{"formula": "CdN6", "sg": "#5", "case": "external pressure of 5 GPa", "xc": "DFT (PBEsol)", "volume per atom [A^3/atom]": 11.7}
{"formula": "LiTaOsGe", "sg": "F-43m", "xc": "MS2", "volume per atom [A^3/atom]": 14.1}
{"formula": "CsRbK2Cl4", "sg": "#10", "xc": "WC", "volume per atom [A^3/atom]": 33.9}
{"formula": "GeSiO3", "sg": "#148", "xc": "LC-ωPBE+SOC", "volume per atom [A^3/atom]": 13.0}
{"formula": "spinel cadmium indate", "sg": "#227", "case": "uniaxially strained by -0.5% along [001]", "measured": "unstrained CdIn2O4 (Fd-3m): volume = 13.75 Å³/atom (diffraction)", "xc": "PBE0", "volume per atom [A^3/atom]": 13.8}
{"formula": "CuNi3In4", "sg": "#229", "xc": "HSE06 hybrid DFT", "volume per atom [A^3/atom]": 15.5}
{"formula": "Sc2CSb", "sg": "P63/mmc", "xc": "rev-vdW-DF2", "volume per atom [A^3/atom]": 17.8}
{"formula": "SnPdTe3S", "sg": "Cm", "xc": "BEEF-vdW", "volume per atom [A^3/atom]": 27.0}
{"formula": "Hg2MgSeTe2", "sg": "#44", "case": "external pressure of 3 GPa", "xc": "DFT (PBEsol)", "volume per atom [A^3/atom]": 29.9}
{"formula": "B3As2Sb", "sg": "P-4m2", "xc": "DFT (PBEsol)", "volume per atom [A^3/atom]": 14.9}
{"formula": "Cu2HgIn2Se4S", "sg": "#8", "xc": "PET-OMAD-S (machine-learned potential)", "volume per atom [A^3/atom]": 24.2}
{"formula": "B5Al2P4As3", "sg": "#160", "xc": "DFT (PBEsol)", "volume per atom [A^3/atom]": 14.6}
{"formula": "TiCuAl4", "sg": "#139", "xc": "EAM (force field)", "volume per atom [A^3/atom]": 20.0}
{"formula": "MgCd2HgTe4", "sg": "#38", "xc": "r2SCAN meta-GGA", "volume per atom [A^3/atom]": 34.9}
{"formula": "GeSi3", "sg": "#12", "xc": "PET-OMat-S (machine-learned potential)", "volume per atom [A^3/atom]": 21.1}
{"formula": "AgAl5", "sg": "#47", "xc": "r2SCAN meta-GGA", "volume per atom [A^3/atom]": 16.2}
{"formula": "bismuth indate (BiInO3)", "sg": "#62", "measured": "volume = 13.99 Å³/atom (diffraction)", "xc": "r2SCAN meta-GGA", "volume per atom [A^3/atom]": 13.7}
{"formula": "silver aluminum sulfide (AgAlS2)", "sg": "#166", "measured": "AgAlS2 (P3m1): volume = 18.14 Å³/atom (diffraction)", "xc": "r2SCAN meta-GGA", "volume per atom [A^3/atom]": 19.7}
{"formula": "Li2AcBSe3S", "sg": "#8", "xc": "r²SCAN+D3(BJ)-ATM+SOC", "volume per atom [A^3/atom]": 20.8}
{"formula": "InGe", "sg": "Fd-3m", "xc": "PET-OMAD-S (machine-learned potential)", "volume per atom [A^3/atom]": 21.8}
{"formula": "BaSrAg2Te2F2", "sg": "#99", "xc": "DFT (PBEsol)", "volume per atom [A^3/atom]": 22.8}
{"formula": "scheelite zirconium germanate", "measured": "volume = 10.41 Å³/atom (diffraction)", "xc": "MS-PBEl", "volume per atom [A^3/atom]": 10.6}
{"formula": "CsRbS2", "sg": "Imm2", "xc": "SevenNet-0 (machine-learned potential)", "volume per atom [A^3/atom]": 41.9}
{"formula": "Ta3Mo2Rh", "sg": "P4/mmm", "xc": "PET-OMAD-S (machine-learned potential)", "volume per atom [A^3/atom]": 16.1}